Simulation summary

Task: estimate the HSE result for TiZrCrMo3 (space group No. 160) (remark: doubtful: the average over energy may be far from the value at the Fermi level itself, and can even change the other way).
Answer: DOS within ~0.2 eV of E_F 0.398 states/eV per atom

Task: estimate the sX-LDA result for Eu2SeTe (space group Pmmn).
Answer: max. atomic spin moment m_s 6.705 Bohr magnetons

Q: What does PET-MAD-S 1.6+D3(BJ) (machine-learned potential) give for 2H-SnS2 (space group P-3m1) (+2.25% shear strain between [1-100] and [0001]) (remark: without LO-TO splitting)?
A: The maximum zone-center phonon frequency (no LO-TO splitting) is 353 1/cm.
As measured, unstrained SnS2 (P-3m1) has a highest zone-centre phonon of 339 cm⁻¹ (single crystal, room-temperature far-infrared reflectivity).

Task: estimate the GGA-PBEsol result for zircon-type ZrSiO4 ((110) biaxial strain, ε = +4.5%) (remark: without LO-TO splitting).
Answer: maximum zone-center phonon frequency (no LO-TO splitting) 927 1/cm
In the lab, unstrained ZrSiO4 (zircon, tetragonal, I41/amd) shows a highest zone-centre phonon of 1008 cm⁻¹ (Raman spectroscopy).